Computed values

WRu2 (P-1) was studied in HSE, where its ΔH$_f$ equals 0.1 eV per atom.

Within PET-OMat-S (machine-learned potential), rhombohedral CsLi$_2$P (cesium lithium phosphide) (R-3m) (remark: without LO-TO splitting) is found to have a highest Γ-point phonon frequency of 449 cm⁻¹.

Cd2Hg3STe4 (Cm) (-2.4% uniaxial strain along [010], other dimensions held) was studied in HSE, where its calculated electronic band gap equals 0.3 eV.

Na2TlNbO4 (I-42m) (-3% biaxial strain in the (001) plane) was studied in HSE, where its calculated minimum direct band gap equals 4.555 eV.

MnRu3Ga2 (P-3m1) was studied in GGA-PBEsol, where its mean density of states in a window of roughly ±0.2 eV centred on E$_F$ equals 0.602 states/eV per atom, its spin polarization P close to the Fermi level equals 16.96 %, its Voigt–Reuss–Hill shear modulus equals 119.0 GPa, its Young's modulus (Voigt–Reuss–Hill average) equals 306.5 GPa, its second-order elastic constant C$_{11}$ equals 418.8 GPa and its second-order elastic constant C$_{12}$ equals 157.0 GPa.

orthorhombic intermetallic RuGa$_2$ (Fddd) was studied in PET-OMAD-S (machine-learned potential), where its volume per atom equals 14 Å^3/atom.

monoclinic PdNiTe$_4$ (palladium nickel telluride) (P2/m) (+2.25% shear, axes [001] and [010]) was studied in rVV10, where its lowest zone-center optical phonon frequency (negative if imaginary) equals 64.23 cm⁻¹.

Within OFR2, trigonal Mg4SSeTe2 (P3m1, no. 156) is found to have a m$_e$* of 0.24 m_e.

Within r²SCAN, K2MnCl4Br2 (I4/mmm) (-1.2% biaxial strain in the (001) plane) (remark: without LO-TO splitting) is found to have a highest Γ-point phonon frequency of 352 cm⁻¹.

Within PET-MAD-S 1.6 (machine-learned potential), trigonal C$_5$GeSi$_5$Sn (P3m1) (at 20 gigapascals) (remark: without LO-TO splitting) is found to have a highest Γ-point phonon frequency of 1001 cm⁻¹.

Within r²SCAN, rhombohedral MgB (magnesium boride) (R-3m) is found to have a unit-cell edge length a of 3.120 Å, a c-axis lattice parameter of 17.90 Å, a mass density of 2.318 g cm⁻³ and a ⟨d$_{NN}$⟩ of 2.123 Å.

rhombohedral LuO$_3$Sb (R3m) was studied in GGA-PBEsol, where its ε$_∞$ (isotropic average) equals 4.208, its isotropically averaged refractive index n(λ → ∞) equals 2.051 and its optical birefringence (extraordinary minus ordinary) equals -0.073.

Within HSE, trigonal NaInRuH6 (P312) (remark: without LO-TO splitting) is found to have a highest Γ-point phonon frequency of 1957 cm⁻¹.

tetragonal CuIn$_4$AlSe$_8$ (copper indium aluminum selenide) (P-42m) was studied in HSE, where its ΔH$_f$ equals -0.7 eV per atom.

tetragonal TiVAs (titanium vanadium arsenide) (P4/nmm) was studied in SCAN, where its mean density of states in a window of roughly ±0.2 eV centred on E$_F$ equals 0.553 states/eV per atom.

Within PET-OMat-S (machine-learned potential), tetragonal intermetallic Zr$_2$Sn (I4/mmm) is found to have a second-order elastic constant C$_{44}$ of 74.78 GPa and a ν (Hill average) of 0.304.

Within SevenNet-0 (machine-learned potential), orthorhombic AsIrTe (Pmn2$_1$) (-2% equibiaxial strain in (100)) is found to have an E$_{strained}$ − E$_{unstrained}$ of 7.865 meV/atom and an average of the two in-plane principal stresses (tension taken as positive) of -3.037 GPa.

SrMg2Ti2O7 (Imm2) (-3% uniaxial strain along [100]) was studied in mTASK, where its calculated electronic band gap equals 3.4 eV.

Within r²SCAN+D3(BJ)-ATM, CrB-type yttrium monosilicide (Cmcm) (uniaxially strained by -1.6% along [100]) is found to have a mean density of states in a window of roughly ±0.2 eV centred on E$_F$ of 0.493 states/eV per atom, a mean carrier speed at the Fermi energy of 4.647 10⁵ m/s, an E$_{strained}$ − E$_{unstrained}$ of 2.716 meV/atom and an applied uniaxial stress (σ > 0 for tension) of -2.467 GPa.

Within B3LYP, wurtzite GaP (P63mc) (+3% biaxial strain in the (11-20) plane, other dimensions held) is found to have a calculated electronic band gap of 2.3 eV. In experiments on GaP (P63mc), the band gap is 2.19 eV (nanostructure, film, 10 K, photoluminescence excitation).

cubic intermetallic Hf$_2$MoAu (Fm-3m) was studied in r²SCAN, where its volume per atom equals 19 Å^3/atom.

monoclinic Na$_2$TlInBr$_4$ (sodium thallium indium bromide) (P2/m) was studied in DFT-LDA (remark: doubtful: it includes the strain energy of another functional's geometry), where its ΔH$_f$ equals -1.3 eV per atom.

Within r²SCAN, tetragonal CNTa$_4$ (I-4m2) is found to have a volume per atom of 14 Å^3/atom.

orthorhombic Br$_5$Ca$_2$ClCs$_2$ (Amm2) was studied in GGA-PBEsol, where its Voigt–Reuss–Hill shear modulus equals 11.00 GPa, its Young's modulus (Voigt–Reuss–Hill average) equals 28.29 GPa, its largest normal-mode wavenumber at the simulation cell's Brillouin-zone center equals 250.8 cm⁻¹, its E$_{mix}$ (ref. CsCaCl$_3$ and CsCaBr$_3$, both P4/mbm) equals -0.490 meV/atom, its ν (Hill average) equals 0.286 and its polycrystalline longitudinal sound velocity equals 3.133 km/s.